Simulation summary

BaSe2O6 (R3) by optPBE-vdW → volume 23.9 Å^3/atom
CdHg₂ZnTeS₃ (Amm2, no. 38), +4.5% shear, axes [010] and [001] by GAM → energy relative to the unstrained structure 4.562 meV atom⁻¹, shear stress component 1.130 GPa
In₄GeSb₂Se (I4̄2m, no. 121) by r²SCAN+rVV10+SOC → enthalpy of formation -0.24 eV/atom
RbCdIrH₆ (F4̄3m, no. 216) by BLYP+D3(BJ)+SOC → calculated minimum direct band gap 2.495 eV
wurtzite CdS (P63mc), -2% uniaxial strain along [0001] by GGA-PBEsol → energy relative to the unstrained structure 1.971 meV atom⁻¹, stress along the uniaxial loading direction (positive for tension) -1.263 GPa
In2AlGa3As4Sb2 (Cm) by MACE-MPA-0 (machine-learned potential) → volume 27.8 Å^3/atom
Ba₄Ca₃ScSb₄ (I4̄2m, no. 121) by PET-OMat-S (machine-learned potential) → modulus of rigidity (Hill average) 15.46 GPa, Hill Young's modulus E_H 39.19 GPa, highest Gamma-point phonon wavenumber of the calculated cell 200.5 cm^-1, energy relative to the composition-weighted average of BaCaSb and BaScSb in their P4/nmm forms 20.38 meV atom⁻¹, Poisson's ratio ν_H in the Hill approximation 0.268
CdAs₂ (I4₁22, no. 98), uniaxially strained by +1.6% along [001] by HSE (remark: without LO-TO splitting) → highest optical phonon frequency at Γ 264 cm^-1
pyrochlore Lu₂Ti₂O₇ by r²SCAN+rVV10+SOC → volume 11.3 Å^3/atom
LiInF₄ (Cmmm, no. 65) by PET-MAD-S 1.6 (machine-learned potential) → volume 12.1 Å^3/atom; vs observed: LiInF4 (Pbcn): volume 11.54 Å³/atom (diffraction)
HPbSI (C2/m) by optPBE-vdW → enthalpy of formation -0.60 eV/atom
CdZn₅Te₆ (P3m1, no. 156), using the MgZn₅Te₆ cell parameters by r²SCANh → calculated minimum direct band gap 2.046 eV
4H-Ag (P63/mmc), +2.4% uniaxial strain along [11-20] by MACE-MPA-0 (machine-learned potential) → energy relative to the unstrained structure 1.947 meV atom⁻¹, stress along the uniaxial loading direction (positive for tension) 1.312 GPa
Na₄ZnAs₂ (R3̄m, no. 166), biaxial ε_∥ = -2.4%, (0001) plane by AK13 → calculated bandgap energy 2.58 eV
Sn₆SiO₈ (F4̄3m, no. 216) by r²SCAN+D3(BJ)-ATM → calculated bandgap energy 1.75 eV
CaGa2S3Se (P1) by HSE → calculated bandgap energy 3.95 eV
SrAl2TeSe3 (Aem2) by mTASK → hole effective mass m_h* harmonically averaged over directions 0.738 m0
Sc₂ZnSnO₆ (R3, no. 146), uniaxially strained by +1% along [0001] by r²SCAN → energy relative to the unstrained structure 0.685 meV atom⁻¹, stress along the uniaxial loading direction (positive for tension) 1.900 GPa
NaPbTlBr6 (P312) by GGA-PBEsol → second-order elastic constant C13 10.22 GPa, second-order elastic constant C33 18.09 GPa, second-order elastic constant C44 4.30 GPa, Poisson's ratio ν_H in the Hill approximation 0.359, v_L (polycrystal) 2.062 km/s, polycrystalline transverse sound velocity 0.967 km/s
V₃C₂N (Immm, no. 71), biaxial ε_∥ = +0.5%, (001) plane by GFN1-xTB (tight binding) (remark: without LO-TO splitting) → highest optical phonon frequency at Γ 510 cm^-1
Nb₂GaC (R3m, no. 160) by MACE-MPA-0 (machine-learned potential) → min. optical phonon freq. at Γ (imag. as negative) 95.04 cm^-1
CaMnF₆ (R3̄, no. 148), biaxial ε_∥ = +1.5%, (0001) plane by r²SCAN (remark: doubtful: two programs disagree under PBEsol) → volume 14.1 Å^3/atom
NaLiGa₂Se₄ (I4̄, no. 82) by SCAN (remark: doubtful: it includes the strain energy of another functional's geometry) → enthalpy of formation -0.97 eV/atom
A15 Mo₃Sn, biaxial ε_∥ = -3%, (001) plane by HSE (remark: without LO-TO splitting) → highest optical phonon frequency at Γ 284 cm^-1
NiPtCl₆ (R3̄, no. 148) by GGA-PBEsol → calculated bandgap energy 0.31 eV
Mg₃Pb₄S₇ (R3̄m, no. 166), uniaxially strained by +2.25% along [0001] by rMS-RPBEl → calculated bandgap energy 0.00 eV
Mg₂ZrAu₄Ge (P4/mmm, no. 123) by rVV10 → volume 19.4 Å^3/atom
Cs₂RbKCl₃F (Pm, no. 6) by GGA-PBEsol → average high-frequency dielectric constant 2.376, directionally averaged long-wavelength refractive index 1.542
Sr₂AlNbO₆ (I4/m, no. 87), uniaxially strained by -2.4% along [110] by GGA-PBEsol → min. optical phonon freq. at Γ (imag. as negative) 39.61 cm^-1, average high-frequency dielectric constant 4.639, directionally averaged long-wavelength refractive index 2.154
InAl₃N₃P (P3m1, no. 156) by GGA-PBEsol → calculated bandgap energy 0.00 eV
Sc₃Ru₂Ir (P4/mmm, no. 123), using the Sc₃Ru₂Ni cell parameters by GGA-PBEsol (remark: doubtful) → orientationally averaged unscreened plasma frequency 6.502 eV, ħω_p,ab 6.465 eV
Ta2NbV3Mn6 (Cmmm), +2% biaxial strain in the (010) plane by r²SCAN → maximum first-shell bond length around vanadium 2.564 Å, (010) out-of-plane strain -1.821 %